Measurements on SnO2 (P42/mnm) find a highest zone-centre phonon of 781 cm⁻¹ (Raman). When SnO2 (C2/m) is calculated with GGA-PBEsol (remark: without LO-TO splitting), the ω_max(Γ) is 855 1/cm.
When CoInSc2 (No. 123) (-1.5% biaxial strain parallel to (100)) is calculated with GGA-PBEsol, the net magnetization is 0.15 μB/atom.
We ran r²SCAN+D3(BJ)-ATM on AlAs4Ga2In (No. 38) and found that its formation enthalpy is -0.45 eV/atom.
When Cs2MgZnAg2Se4 (C222) is calculated with LDA, the formation enthalpy is -0.81 eV/atom.
We ran GGA-PBEsol on Al3CuIn2Sc3 (No. 189) and found that its bulk modulus B_0 is 87 GPa.
When Ag3BiMg2O6 (No. 12) is calculated with MACE-MPA-0 (machine-learned potential), the bulk modulus B_0 is 86 GPa.
When La3CSn (Pm-3m) is calculated with r²SCAN+D3(BJ), the calculated bandgap energy is 0.00 eV.
When BaZnGa2Al (I-4m2) is calculated with r²SCAN+SOC, the volume per atom is 22.1 Å³ per atom.
When MgBeZn2S4 (P3m1) is calculated with SevenNet-0 (machine-learned potential), the minimum optical phonon frequency ω_min at the Γ point (imaginary modes negative) is 57.90 1/cm.
When As4GeHg2Si (No. 82) (+1% axial strain in the [001] direction) is calculated with SOGGA, the volume per atom is 24.3 Å³ per atom.
We ran HSE on CsGaSe2 (No. 5) and found that its calculated bandgap energy is 3.42 eV.
When SiTa (No. 62) is calculated with SevenNet-0 (machine-learned potential), the minimum optical phonon frequency ω_min at the Γ point (imaginary modes negative) is 44.17 1/cm.